We ran evGW@r2SCAN on SnZnS2 (space group P63mc) and found that its calculated band-gap energy is 1.32 eV.
When K4Na2Li2Te3Se (space group Fmm2) is calculated with HSE06, the calculated band-gap energy is 3.01 eV.
When MgCu2SiS4 (space group Pmn21) (biaxially strained by -3.6% in the (010) plane, cell otherwise fixed) is calculated with SCAN+rVV10, the calculated band-gap energy is 2.34 eV. Experiment gives unstrained MgCu2SiS4 (Pmn21) a band gap of 3.2 eV (powder, UV/Vis/NIR diffuse reflectance).
We ran LDA on rocksaline MgMoN2 and found that its calculated band-gap energy is 0.74 eV.
When ZrTiSi2O8 (space group Immm) is calculated with HSE06, the calculated band-gap energy is 2.89 eV.
When cubic perovskite BaMoO3 is calculated with LAK, the calculated band-gap energy is 0.00 eV.
When cubic double perovskite strontium aluminum niobate (biaxially strained by +3% in the (111) plane, cell otherwise fixed) is calculated with LC-ωPBE, the calculated band-gap energy is 9.86 eV.
When TiPtAl (space group P63/mmc) (ε_[11-20] = +2.4%, uniaxial) is calculated with r2SCAN, the calculated band-gap energy is 0.00 eV.
When Bi2ScAlO6 (space group R3) is calculated with HSE06, the calculated band-gap energy is 4.13 eV.
We ran revTPSS on GeSi7 (space group I-42m) (biaxially strained by +3% in the (001) plane, cell otherwise fixed) and found that its calculated band-gap energy is 0.33 eV.
We ran PBE0-1/3 on Ba4SiGeO8 (space group Pmn21) (at 16 GPa) and found that its calculated band-gap energy is 8.22 eV.
When lutetium orthotantalate (space group Cmcm) is calculated with optB86b-vdW, the calculated band-gap energy is 4.46 eV.